DFT results

| Crystal | Space group | System | Theory | Remark | Result | expt. |
|---|---|---|---|---|---|---|
| MgCu5 | R32 | (10-10) surface, 6.5 Å film | r²SCAN | - | E$_{surf}$ 1.55 J m-2 | - |
| NiVSi | Pnma, orthorhombic | - | HISS | - | density of electronic states g(E) within roughly 0.4 eV on either side of the Fermi level 0.461 states/eV per atom | - |
| (100)-oriented Al$_{2}$In$_{3}$P$_{5}$ surface | C2, monoclinic | film thickness 4.5 Å | MS0 | - | calculated minimum direct band gap 1.364 eV | Al2In3P5 (alloy, P63mc): band gap = 2.23 eV (nanostructure, 300 K, photoluminescence) |
| WRuO$_{5}$ | Amm2, orthorhombic | S dopant on an O site (next to 2 Ru and 1 W), substitution level 1/20 | GGA-PBEsol | doubtful: two programs disagree under PBEsol | ΔE$_{sub}$ 2.80 eV | - |
| Co7RhZn4B4 | P1 | - | r²SCAN | - | volumetric mass density 8.443 g/cc; ⟨d$_{NN}$⟩ 2.092 angstrom; lattice parameter a 5.397 angstrom; unit cell dimension b 5.777 angstrom; c 5.966 angstrom; average distance between Rh and its 3 nearest neighbours 2.100 angstrom | - |
| Na4AgCl5 | R-3m | - | PET-MAD-S 1.6 (machine-learned potential) | - | bulk modulus B 31 GPa | - |
| (010)-oriented K$_{4}$CsH$_{5}$ surface | C2/m, monoclinic | film thickness 8.1 Å | HSE | - | ionization potential 3.93 eV | - |
| HfGe$_{2}$ (hafnium digermanide) | P6$_{2}$22, hexagonal | (0001) slab, film thickness 7.0 Å | GGA-PBEsol | - | E$_{surf}$ 1.76 J m-2 | - |
| Zn$_{4}$Mg$_{4}$TeSe$_{7}$ | Pm, monoclinic | - | r²SCAN | - | mean atomic volume 25.2 Å^3/atom | - |
| PtRhScMg | F$\bar{4}$3m, cubic | - | GGA-PBEsol | - | lowest Γ-point phonon frequency excluding acoustic modes (imaginary reported as negative) 135.0 cm^-1 | - |
| Zr$_{3}$N$_{4}$ (zirconium(IV) nitride) | R$\bar{3}$m, rhombohedral | (11$\bar{2}$0) slab, film thickness 6.8 Å | HISS | - | electron affinity χ 1.89 eV | - |
| BaFeCoP2 | I-4m2 | - | HSE12s | - | calculated bandgap energy 0.00 eV | - |
| BaVSnF6 | P1 | neutral Sn interstitial, 27-atom cell, from the pure elements | r²SCAN | doubtful: it includes the strain energy of another functional's geometry | E$_{f}$ 3.91 eV | - |
| Al2S2Se | C2/m | - | LDA | - | hole eff. mass (directional harmonic avg.) 0.629 m0 | - |
| Zn$_{3}$CdMg$_{4}$O$_{8}$ | P3m1, trigonal | Fe dopant on a Zn site (site 2 of 3), substitution level 1/12 | r²SCAN | - | lattice parameter a 3.288 angstrom; c 21.11 angstrom | - |
| NaP (sodium monophosphide) | - | film, in (001) orientation,, around 10 angstroms thick, outermost sodium swapped out for potassium | HSE | - | electron affinity χ 0.86 eV | - |